Ru4 Ti5 W1 (space group P4/mmm, no. 123) was studied in r2SCAN+SOC, where its average DOS within approximately ±0.2 eV of the Fermi level equals 0.421 states/eV per atom.
Nitrogen at the sulfur position in strontium disulfide (SrS$_{2}$) (space group C2/c, no. 15) (1 in 16) was studied in r2SCAN+rVV10, where its M$_{tot}$ per cell equals 1 μ_B and its largest atomic spin magnetic moment equals 0.473 μ_B.
A neutral tin monovacancy in O6 Sn2 Zr1 (space group P$\bar{3}$1m, no. 162) (27-atom cell) was studied in PBEsol+SOC, where its computed largest eigenvalue gap in the neighborhood of the Fermi level equals 2.757 eV and its computed E$_{LUMO}$ − E$_{HOMO}$ equals 0.000 eV.
Within DFT-HSE06, magnesium at the copper position in Be1 Cu2 I4 (space group I$\bar{4}$2m, no. 121) (1 in 10) is found to have a computed largest eigenvalue gap in the neighborhood of the Fermi level of 2.679 eV, a computed E$_{LUMO}$ − E$_{HOMO}$ of 0.588 eV, a M$_{tot}$ per cell of 1 μ_B and a largest atomic spin magnetic moment of 0.413 μ_B.
Within HSE12s, palladium at the aluminum position (site 3 of 3) in Al5 W1 (space group P6$_{3}$22, no. 182) (1 in 30) (remark: doubtful: the average over energy may be far from the value at the Fermi level itself, and can even change the other way) is found to have an average DOS within approximately ±0.4 eV of the Fermi level of 0.173 states/eV per atom.
Within SG4, the (110) Ga1 Zn4 Zr5 surface (space group P4/mmm, no. 123) (8.7 Å film) is found to have an electron work function of 3.76 eV.
the (11$\bar{2}$0) Fr1 I2 K1 surface (space group R$\bar{3}$m, no. 166) (13.0 Å film) was studied in HISS, where its computed E$_{g}$ equals 4.52 eV.
Rhodium at the ruthenium position in B2 ruthenium monoaluminide (space group Pm$\bar{3}$m, no. 221) (1 in 16) was studied in DFT-r2SCAN, where its average DOS within approximately ±0.4 eV of the Fermi level equals 0.705 states/eV per atom.
Ba1 Hf1 P2 (space group C2/m, no. 12) was studied in DFT-PBEsol, where its computed E$_{g}$ equals 0.00 eV.
the (11$\bar{2}$0) Hg1 S3 Se1 Zn3 surface (space group R3m, no. 160) (7.8 Å film) was studied in HISS, where its VBM depth below vacuum equals 6.82 eV.
the (010) Cl1 H1 O1 Rb2 surface (space group P2$_{1}$/m, no. 11) (4.4 Å film) was studied in HSE12s, where its E$_{vac}$ − E$_{CBM}$ equals 1.18 eV.
A neutral nitrogen monovacancy (next to 4 Al) in Al3 As2 Ga1 N2 (space group P3m1, no. 156) (32-atom cell) was studied in DFT-r2SCAN, where its mean outward NN displacement Δr around the defect equals -0.023 Å and its maximum atomic displacement in the host lattice equals 0.569 Å.
Gallium at the zinc position in wurtzite-stannite CZSiS (1 in 4) was studied in DFT-HSE06, where its a equals 7.501 Å, its cell parameter along the b axis equals 6.441 Å, its c-axis length equals 6.146 Å, its mean dopant–neighbour distance over the 4 closest atoms equals 2.481 Å and its per-atom volume change ΔV/V$_{0}$ equals 1.255 %.
the (010) double perovskite La$_{2}$NiTiO$_{6}$ surface (11.1 Å film) was studied in PBEsol+DMFT, where its largest local d moment surviving at long times in the paramagnet equals 1.856 μ_B and its maximum short-time (τ = 0) d-shell moment equals 1.902 μ_B.
Experimentally, Ba2SiO4 (Pnma) has a formation enthalpy of -549.03 kcal/mol (298 K). dibarium silicate (Ba$_{2}$SiO$_{4}$) (space group P2$_{1}$/m, no. 11) was studied in DFT-r2SCAN, where its E$_{f}$ equals -3.23 eV atom⁻¹.
Within DFT-HSE06, the (11$\bar{2}$0) Ag1 Au2 Zn1 surface (space group R$\bar{3}$m, no. 166) (4.3 Å film) is found to have a computed E$_{g}$ of 0.00 eV.
Within DFT-HSE06, the (001) surface of BaAs2P (space group C2/m) (13.5 Å film) is found to have a computed minimum direct band gap of 1.047 eV.
Arsenic at the germanium position (site 2 of 2) in Ge2 Ir1 Pd3 Si2 (space group Pm, no. 6) (25% As) was studied in DFT-r2SCAN, where its a equals 5.597 Å, its cell parameter along the b axis equals 3.565 Å, its c-axis length equals 6.180 Å, its mean dopant–neighbour distance over the 8 closest atoms equals 2.665 Å and its per-atom volume change ΔV/V$_{0}$ equals 0.782 %.
Within mBEEF, Al4 O10 Ti1 Zr1 (space group Amm2, no. 38) is found to have a computed largest eigenvalue gap in the neighborhood of the Fermi level of 3.751 eV and a computed E$_{LUMO}$ − E$_{HOMO}$ of 3.751 eV.
Within PET-OMAD-S (machine-learned potential), AgNbSe3 (space group Cmcm) (remark: without LO-TO splitting) is found to have a highest Γ-point phonon frequency of 261 cm-1.
W substituting for Sc (next to 4 Ga, 3 Pd and 1 Rh) in Sc4RhPdGa2 (space group R-3m) (1 in 16) was studied in r2SCAN+SOC, where its average DOS within approximately ±0.4 eV of the Fermi level equals 0.561 states/eV per atom.
the (100) Au2 Np1 Si2 surface (space group I4/mmm, no. 139) (4.2 Å film) was studied in DFT-PBEsol, where its surface energy σ equals 1.36 J m⁻².
Ge2 Sc7 Te2 (space group Imm2, no. 44) was studied in DFT-r2SCAN, where its E$_{f}$ equals -0.92 eV atom⁻¹.
Experimentally, Cu3 Nb2 O8 (P-1) has a band gap of 2.5 eV (film, 145 nm, 295 K, UV-vis absorption edge). Within DFT-r2SCAN, tungsten at the niobium position in Cu3 Nb2 O8 (space group P$\bar{1}$, no. 2) (1 in 4) (remark: not the ground state) is found to have a computed largest eigenvalue gap in the neighborhood of the Fermi level of 0.961 eV and a computed E$_{LUMO}$ − E$_{HOMO}$ of 0.000 eV.